First-principles data

Q: What does r²SCAN+D3(BJ) give for CdI2-type MgI2 [P-3m1] (+2.4% biaxial strain in the (0001) plane)?
A: The volume is 35.6 Å³/atom.
Experimentally, unstrained MgI2 (P-3m1) has a volume of 34.18 Å³/atom (150 K, diffraction).

Task: estimate the DFT (PBE) result for Sr2HfSnO6 [Fm-3m, #225] (6 GPa).
Answer: lattice constant a 8.153 Å, density 6.966 g/cm³, mean distance to the nearest neighbour 2.204 Å, shortest distance from Sn to its first shell of neighbours 2.033 Å, longest distance from Sn to its first shell of neighbours 2.033 Å and change in volume -3.569 %

Task: estimate the DFT (r2SCAN) result for Cu2FCl [P4/mmm, #123] (2 GPa).
Answer: volume 13.5 Å³/atom

Q: What does DFT (PBE) give for BaSrBi [Imm2, #44] ((100)-plane biaxial strain: -3.6%)?
A: The energy relative to the unstrained cell is 23.89 meV/atom and the mean in-plane stress, positive in tension is -2.505 GPa.

Q: What does DFT (PBEsol) give for Cs2RbAsBr6 [Fm-3m, #225] (biaxially strained by +1.5% in the (001) plane, cell otherwise fixed)?
A: The hole mass (harmonic mean over directions) is 1.082 m_e, the energy relative to the unstrained cell is 1.936 meV/atom and the mean in-plane stress, positive in tension is 0.553 GPa.

Task: estimate the rev-vdW-DF2 result for NbWS3Te [P3m1] (remark: doubtful: it includes the strain energy of another functional's geometry).
Answer: formation energy -0.84 eV/atom

Task: estimate the DFT (PBE) result for K2NiF4-type barium orthoplumbate (+5.4% shear deformation between [001] and [110]) (remark: doubtful).
Answer: shortest distance from Ba to its first shell of neighbours 2.547 Å and longest distance from Ba to its first shell of neighbours 2.547 Å

Task: estimate the vdW-DF result for ZrPt3Se8 [P2/m, #10] ((001)-plane biaxial strain: +0.8%) (remark: doubtful: it relaxed to a cell whose proportions differ from the given one's by over 8%).
Answer: volume 26.3 Å³/atom

Q: What does DFT (PBE) give for zinc metavanadate [C2, #5] (uniaxially strained by +1.5% along [001], zero transverse strain)?
A: The electron effective mass is 3.16 m_e.

Q: What does DFT (PBEsol) give for CrB2 [P63/mmc] (at 8 GPa)?
A: The lattice constant a is 2.869 Å, the lattice constant c is 12.59 Å, the density is 5.450 g/cm³, the mean distance to the nearest neighbour is 1.836 Å and the mean distance from the Cr site to its 10 nearest neighbours is 2.163 Å.
Experiment gives CrB2 (AlB2 type, P6/mmm) at ambient pressure a density of 5.16 g/cm³ (X-ray density).

Q: What does DFT (PBEsol) give for YSc4InN6 [Cm, #8]?
A: The calculated smallest direct gap is 0.473 eV.

Q: What does hybrid DFT (HSE06) give for a sheet of Ta3CrSe8 (remark: doubtful)?
A: The largest spin moment on one atom is 2.552 μB.

Q: What does DFT (PBEsol) give for Al3PAs2 [Imm2]?
A: The lowest optical phonon at the zone centre (negative if imaginary) is 91.99 cm⁻¹, the mean electronic relative permittivity is 9.140 and the long-wavelength refractive index (mean over directions) is 3.023.

Task: estimate the DFT-LDA result for SnPN3 [Amm2].
Answer: lowest optical phonon at the zone centre (negative if imaginary) -104.8 cm⁻¹

Task: estimate the DFT-LDA result for Ti2AgIn [P4mm, #99] ([100] axis strained uniaxially by -1%).
Answer: volume 17.1 Å³/atom

Task: estimate the SevenNet-l3i5 (machine-learned potential) result for CuAl2O2S2 [Imma].
Answer: formation energy -1.44 eV/atom